{"formula": "B27 titanium monosilicide", "case": "neutral B interstitial (B(i)), 32-atom host supercell, Si-rich regime", "xc": "GGA-PBE", "remark": "doubtful: it includes the strain energy of another functional's geometry", "formation energy [eV]": 1.53}
{"formula": "Rb2BiAsO6", "sg": "Fm-3m", "xc": "revPBE", "density of states within about 0.4 eV of the Fermi energy [states/eV per atom]": 0.766, "enthalpy of mixing ΔH_mix from the Pm-3m end members RbBiO3 and RbAsO3 [meV per atom]": -54.07}
{"formula": "InLiO", "sg": "P4/mmm", "case": "(110) surface, 4.3 Å film", "xc": "GGA-PBE", "density of states within about 0.2 eV of the Fermi energy [states/eV per atom]": 0.229}
{"formula": "NbWSe4", "sg": "C2/m", "case": "sheet, 2 layers", "xc": "r²SCAN", "WF [eV]": 5.54}
{"formula": "Pb2SSe2Sn2Te", "sg": "Pmmm, no. 47", "xc": "HSE", "remark": "doubtful: it includes the strain energy of another functional's geometry", "enthalpy of mixing ΔH_mix from the Pmmm end members Pb4SSe2Te and Sn4SSe2Te [meV per atom]": 6.249}
{"formula": "Al2AsInSb2", "sg": "Cm, no. 8", "case": "(010)-oriented surface, film thickness 4.4 Å", "xc": "r²SCAN", "ionization potential [eV]": 5.38}
{"formula": "HfN2Ti3", "sg": "Amm2, no. 38", "case": "(010)-oriented surface, film thickness 3.5 Å", "xc": "GGA-PBE", "computed bandgap [eV]": 0.00}
{"formula": "AlGaP2", "sg": "P-4m2, no. 115", "case": "Al-site Zn (Zn(Al)), 1 of 8 replaced", "xc": "GGA-PBE", "ΔE_sub [eV]": 1.41}
{"formula": "Al2As2GaP", "sg": "Imm2, no. 44", "case": "(010)-oriented surface, film thickness 12.0 Å", "xc": "SCAN", "remark": "doubtful: it includes the strain energy of another functional's geometry", "E_surf [J/m²]": 0.90}
{"formula": "BaGeLi2S4", "sg": "I-42m, no. 121", "case": "neutral vacant S site (Va(S)), cell size N_atoms = 32", "xc": "r²SCAN", "computed largest spacing between adjacent energy levels near the Fermi level [eV]": 2.001, "computed HOMO-LUMO energy gap ΔEHL [eV]": 2.001, "measured": "undoped BaGeLi2S4 (tetragonal, I-42m): band gap 3.66 eV"}
{"formula": "Zn2PI", "sg": "R3m", "xc": "GLLB-SC", "electron effective mass [m_e]": 0.20}
{"formula": "BiS3Sb", "sg": "C2/m, no. 12", "case": "atomically thin sheet, thickness of 2 layers", "xc": "PBE+D3(BJ)", "average nearest-neighbor distance [Å]": 2.567, "thickness between the outermost atoms [Å]": 15.68, "average spacing between neighboring layers [Å]": 8.947}
{"formula": "CuPSiZr", "sg": "P4/nmm, no. 129", "case": "(100)-oriented surface, film thickness 7.1 Å", "xc": "MACE-MPA-0 (machine-learned potential)", "E_surf [J/m²]": 1.63}
{"formula": "MoNi2Pt2Ti", "sg": "Cm, no. 8", "case": "(010)-oriented surface, film thickness 8.2 Å", "xc": "GGA-PBEsol", "density of states within about 0.2 eV of the Fermi energy [states/eV per atom]": 0.846}
{"formula": "GeO4Si", "sg": "P-42_1m, no. 113", "case": "(100)-oriented surface, film thickness 8.5 Å", "xc": "rigid-ion Morse (force field)", "E_surf [J/m²]": 1.86}
{"formula": "Bi2Sb2SeTe5", "sg": "Cm, no. 8", "xc": "PET-OMAD-S (machine-learned potential)", "lowest Γ-point phonon frequency excluding acoustic modes (imaginary reported as negative) [cm^-1]": 31.88}
{"formula": "CdMg3O4", "sg": "Pm, no. 6", "case": "neutral vacant O site (Va(O)) (site 3 of 4), supercell size: 32 atoms, reference: pure elements", "xc": "MACE-MPA-0 (machine-learned potential)", "formation energy [eV]": 4.98}
{"formula": "Ge2LaNi2", "sg": "I4/mmm, no. 139", "case": "(100)-oriented surface, film thickness 4.2 Å", "xc": "GGA-PBEsol", "WF [eV]": 3.94}
{"formula": "CdP2SnS6", "sg": "R-3", "xc": "HSE06@PBE", "computed min. direct gap [eV]": 2.146}
{"formula": "3C-aluminum nitride", "case": "Al-site Ge (Ge(Al)), 1 of 27 replaced", "xc": "GGA-PBE", "cell parameter a [Å]": 4.409, "doped-site bond distance d_avg, averaged over the 4 nearest neighbours [Å]": 1.903, "per-atom volume change ΔV/V0 [%]": 0.219}
{"formula": "α-germanium selenide", "case": "atomically thin sheet, thickness of 4 layers", "xc": "rev-vdW-DF2", "CBM depth below vacuum [eV]": 3.90, "measured": "GeSe (Pnma): electron affinity 4.27 eV (ionisation energy less the band gap)"}
{"formula": "AlN3Sr3", "sg": "P6_3/m, no. 176", "xc": "PET-OMat-S (machine-learned potential)", "formation energy from the elements [eV per atom]": -0.85}
{"formula": "Al5As3P2", "sg": "R3m, no. 160", "case": "(11-20)-oriented surface, film thickness 6.0 Å", "xc": "r²SCAN", "E_surf [J/m²]": 0.97}
{"formula": "AsClCuGa", "sg": "Cc, no. 9", "xc": "PET-OMAD-S (machine-learned potential)", "formation energy from the elements [eV per atom]": -0.25}
{"formula": "Mg2O3Zn", "sg": "Immm, no. 71", "case": "(010)-oriented surface, film thickness 8.5 Å", "xc": "PBEsol+D3(BJ)", "CBM depth below vacuum [eV]": 2.38}
{"formula": "Si3Sn5", "sg": "P-43m, no. 215", "xc": "GFN1-xTB (tight binding)", "volume per atom [Å^3/atom]": 28.9}
{"formula": "AlN6Sc3Y2", "sg": "C2, no. 5", "xc": "PET-OMat-S+D3(BJ) (machine-learned potential)", "formation energy from the elements [eV per atom]": -1.82}
{"formula": "pyrite-type palladium diselenide", "case": "(001)-oriented surface, film thickness 12.5 Å", "xc": "PET-OMat-S (machine-learned potential)", "E_surf [J/m²]": 0.20}
{"formula": "Ba3CdO6Sr2", "sg": "Pmmm, no. 47", "xc": "r²SCAN", "remark": "doubtful: it includes the strain energy of another functional's geometry", "enthalpy of mixing ΔH_mix from the Pmmm end members Sr5CdO6 and Ba5CdO6 [meV per atom]": 59.76}
{"formula": "silver indium telluride (AgInTe2)", "sg": "I-42d, no. 122", "case": "(110)-oriented surface, film thickness 6.7 Å", "xc": "GGA-PBE", "CBM depth below vacuum [eV]": 4.40}
{"formula": "Au4CaO8Sr", "sg": "I-4, no. 82", "xc": "HSE06@PBE", "computed bandgap [eV]": 3.28}
{"formula": "AgCu", "sg": "P4/nmm, no. 129", "xc": "EAM (force field)", "volume per atom [Å^3/atom]": 14.4}